## PtCoMnHf (Pmmm), +0.5% biaxial strain in the (001) plane
optB86b-vdW results
net magnetization: 0.94 μ_B/atom

## InFe$_2$Mn (P4/mmm)
PBEsol results
net magnetization: 1.93 μ_B/atom

## CoAg2Cu2 (I4/mmm), +2% biaxial strain in the (001) plane, other dimensions held
mTASK results
net magnetization: 0.39 μ_B/atom

## CoOsZr$_2$ (R$\bar{3}$m)
PBEsol results
remark: not the ground state
net magnetization: 0.00 μ_B/atom

## CdMnTi$_2$C (I4/mmm), on the lattice of Sc2MnCdC
LDA results
net magnetization: 0.00 μ_B/atom

## MnAs$_2$O$_6$ (P$\bar{3}$1m), on the lattice of MnSb2O6
N12 results
net magnetization: 0.56 μ_B/atom

## V$_{10}$SrO$_{15}$ (Cmce), +3% uniaxial strain along [010], other dimensions held
HSE06 results
remark: doubtful
net magnetization: 0.23 μ_B/atom

## MnNaCs$_2$ClF$_5$ (I4mm)
optB88-vdW results
net magnetization: 0.40 μ_B/atom

## Ta5VCo10 (Immm), +1.5% biaxial strain in the (001) plane
r2SCAN results
remark: doubtful: it relaxed to a cell whose proportions differ from the given one's by over 8%
net magnetization: 0.57 μ_B/atom

## MnMgSi (P4/nmm)
OFR2 results
net magnetization: 0.64 μ_B/atom

## Cu$_3$Au$_4$Co (Pmmm)
HSE06 results
remark: doubtful: the cell isn't fully relaxed
net magnetization: 0.28 μ_B/atom

## ZnV2O4 (I41/amd), at 4 GPa
BEEF-vdW results
net magnetization: 0.00 μ_B/atom

## Cu$_4$FeHf (F$\bar{4}$3m)
BLYP results
net magnetization: 0.29 μ_B/atom

## KReBr6 (R-3), -1% biaxial strain in the (0001) plane
r2SCAN results
net magnetization: 0.25 μ_B/atom

## CuS$_2$O$_7$ (P$\bar{1}$)
PBEsol results
remark: doubtful
net magnetization: 0.10 μ_B/atom

## Ti3Ni13 (P-6m2)
SOGGA results
net magnetization: 0.14 μ_B/atom

## MnN$_2$S$_2$ (P$\bar{3}$m1)
rSCAN results
net magnetization: 0.60 μ_B/atom

## SnNd2LaO (P4/mmm)
HSE06 results
net magnetization: 1.56 μ_B/atom

## PtVSSe$_3$ (P3m1)
rVV10 results
net magnetization: 0.20 μ_B/atom

## TaCo3 (I4/mmm), on the lattice of TaIr3
r2SCAN results
net magnetization: 0.71 μ_B/atom

## Co4Ag3In3Sn2 (R3m)
PBEsol results
remark: not the ground state
net magnetization: 0.06 μ_B/atom

## Al$_6$Eu$_2$CaGe$_6$ (P$\bar{3}$1m), -4.5% biaxial strain in the (0001) plane
PBEsol results
net magnetization: 0.92 μ_B/atom

## Ti$_4$EuBa$_3$O$_{10}$ (I4/mmm)
r2SCAN results
net magnetization: 0.41 μ_B/atom

## Sn$_2$Pu (Cmmm)
PBEsol+SOC results
net magnetization: 0.00 μ_B/atom

## CoNb$_2$Sb (P2$_1$/m)
LDA results
net magnetization: 0.16 μ_B/atom

## MnGe$_2$ (I4/mcm)
HISS results
net magnetization: 0.86 μ_B/atom

## MnAuHf (I4mm)
LDA results
remark: not the ground state
net magnetization: 0.00 μ_B/atom

## ordered HfIrCoGa$_{0.5}$Al$_{0.5}$ (P$\bar{4}$m2), -2.4% biaxial strain in the (001) plane
r2SCAN results
remark: doubtful
net magnetization: 0.25 μ_B/atom

## CoOF (P4$_1$2$_1$2), spins up-up-down-down
mTASK results
net magnetization: 0.00 μ_B/atom

## CmPt$_2$ (Fd$\bar{3}$m)
WC results
net magnetization: 2.31 μ_B/atom

## Fe3Co3Pd2 (P4mm), at 12 GPa
PBEsol results
net magnetization: 1.72 μ_B/atom

## triple perovskite Nb$_2$CoBa$_3$O$_9$, +2.25% shear strain between [0001] and [11-20]
GAM results
net magnetization: 0.20 μ_B/atom
measured: unstrained Nb2CoBa3O9 (P-3m1): saturation moment per atom = 0.1 μB (powder, in a saturating field, 0.5 K, SQUID magnetometry)